Calculations on CaLaCu2As2 in P-3m1 with DFT-PBEsol yield a V/N of 20.1 Å^3/atom.
Calculations on NiCo2Pd in No. 99 with PET-OMat-S (machine-learned potential) yield an E_f of 0.03 eV per atom.
Calculations on hexagonal cadmium sulfide (+1% uniaxial strain along [0001]) with r2SCAN+D3(BJ)-ATM yield a lowest q = 0 optical phonon frequency ν_opt (minus sign if imaginary) of 41.27 cm⁻¹, a mean clamped-ion dielectric constant of 5.398 and a directionally averaged long-wavelength refractive index of 2.323. When unstrained CdS (greenockite, P63mc) is measured, the refractive index is 2.5. When unstrained CdS (wurtzite, P63mc) is measured, the electronic permittivity is 5.32 (298 K).
Calculations on AlHf4N4 in I4/m with DFT-PBEsol yield an elastic constant C33 of 537.3 GPa, an elastic constant C44 of 102.8 GPa, a ν (Hill average) of 0.303, a polycrystalline P-wave velocity of 5.300 km/s, a v_t (polycrystal) of 2.817 km/s and a Debye temperature from elastic wave velocities of 408.2 K.
Calculations on K2AgIrCl6 in P-3m1 (+0.5% uniaxial strain along [1-100]) with MACE-MPA-0 (machine-learned potential) yield a strain energy E_s of 0.038 meV per atom and a uniaxial stress (tension positive) of 0.083 GPa.
Calculations on Ti4TaAg3Al2 in No. 99 (on the lattice of Ti4TaRu3Al2) with AM05 yield a net magnetic moment μ of 0.04 μB per atom.
Calculations on ZrAl3-type Pd3In in No. 139 (+1% uniaxial strain along [001]) with DFT-PBEsol yield a V/N of 15.7 Å^3/atom.
With DD-PBE0+SOC, we obtain for La2OTe2 in Ibam a computed E_g (direct) of 1.156 eV.
With TPSS, we obtain for La2Mn2O3Te2 in No. 139 (-1.6% biaxial strain in the (100) plane) a maximum spin magnetic moment on a single atom of 4.132 μ_B.
With DFT-PBEsol, we obtain for Hf2Al in No. 189 (on the lattice of Ti2Al) (remark: without LO-TO splitting) a top zone-centre optical mode of 403 cm⁻¹.
Calculations on Fr2AsIBr4 in No. 107 with PET-MAD-S 1.6 (machine-learned potential) yield an E_f of -1.35 eV per atom.
With DFT (r2SCAN), we obtain for Ta3Si in No. 139 (on the lattice of Zr3Si) a DOS within ~0.2 eV of E_F of 1.168 states/eV per atom, an average Fermi velocity of 2.568 10⁵ m/s, a free-carrier plasma energy averaged over all directions of 3.809 eV, an in-plane Drude plasma frequency of 4.082 eV, a c-axis unscreened plasma energy of 3.193 eV and a product of resistivity and electron mean free path, averaged over directions of 10.81 10⁻¹⁶ Ω m².
With rSCAN, we obtain for Al2Se2Te in No. 109 an E_f of -0.89 eV per atom.
Calculations on methane in No. 15 (at 6 GPa) with CHGNet 0.3.0+D3(BJ) (machine-learned potential) yield a V/N of 5.4 Å^3/atom.
Calculations on A15 vanadium-gallium with DFT-PBEsol yield a V/N of 13.2 Å^3/atom.
Calculations on GeSiO4 in Cmmm (at 8 GPa) with hybrid DFT (HSE06) yield a computed E_g (direct) of 5.665 eV.
Calculations on TiW in No. 227 with RPA@r2SCAN yield an E_f of 0.01 eV per atom.
Calculations on Ti2SbS in No. 160 with DFT-PBEsol yield a V/N of 17.2 Å^3/atom.
Calculations on anatase (titanium dioxide) with DFT (r2SCAN) yield a V/N of 11.5 Å^3/atom. Measurements on it find a volume of 11.17 Å³/atom (diffraction).
With DFT (r2SCAN), we obtain for RbAgF2 in R-3m a conduction-band effective mass of 1.00 m_0.
With MS-PBEl, we obtain for Hf3Si2 in No. 127 (+1% biaxial strain in the (001) plane, other dimensions held) a DOS within ~0.2 eV of E_F of 0.709 states/eV per atom, a strain energy E_s of 3.762 meV per atom and a ⟨σ_∥⟩ (tension positive) of 3.470 GPa.
With CHGNet 0.3.0 (machine-learned potential), we obtain for Ti3Co in No. 71 (+4.5% shear strain between [100] and [001]) (remark: without LO-TO splitting) a top zone-centre optical mode of 211 cm⁻¹.
Calculations on RbAuC2 in P4/mmm (-1.5% uniaxial strain along [001]) with DFT (r2SCAN) yield a V/N of 25.8 Å^3/atom.
Calculations on Ga2AlP3 in No. 119 (at 4.5 GPa) with PET-OMat-S+D3(BJ) (machine-learned potential) yield a direction-averaged lattice contribution to the thermal conductivity at room temperature of 48.79 W/(m K), a phonon thermal conductivity perpendicular to the c-axis at room temperature of 52.66 W/(m K) and a mean phonon thermal conductivity κ_ph at room temperature, excluding phonon-isotope scattering of 50.18 W/(m K).
Calculations on Pd2Ni4Zn5Cd in I4/mmm with SevenNet-0 (machine-learned potential) yield a v_t (polycrystal) of 1.681 km/s and a Debye temperature from elastic wave velocities of 238.2 K.
With DFT-PBEsol, we obtain for CsRbSi2H4 in No. 1 a frequency of the highest optical mode at Γ in the computed cell of 1876 cm⁻¹ and an E_mix (ref. RbSiH2 and CsSiH2, both C2) of 0.328 meV per atom.
With WC, we obtain for MoRhCu2 in No. 123 (on the lattice of TiRhCu2) a DOS within ~0.2 eV of E_F of 1.206 states/eV per atom and an average Fermi velocity of 2.962 10⁵ m/s.
With OFR2, we obtain for NaSnH in P21/m a V/N of 20.7 Å^3/atom.
With DFT (LDA), we obtain for Ge3N4 in P31c (+1.2% uniaxial strain along [11-20]) a computed band gap of 2.32 eV.
Calculations on VAg2 in No. 63 with DFT (r2SCAN) (remark: not the ground state) yield a net magnetic moment μ of 0.87 μB per atom.
With hybrid DFT (HSE06), we obtain for Sc3MgAg2 in No. 123 an elastic constant C33 of 72.28 GPa, an elastic constant C44 of 55.92 GPa, a ν (Hill average) of 0.278, a polycrystalline P-wave velocity of 4.810 km/s, a v_t (polycrystal) of 2.668 km/s and a Debye temperature from elastic wave velocities of 318.9 K.
Calculations on Sc2GaN3 in No. 71 (-1.2% biaxial strain in the (001) plane) with vdW-DF-cx yield a computed E_g (direct) of 1.519 eV.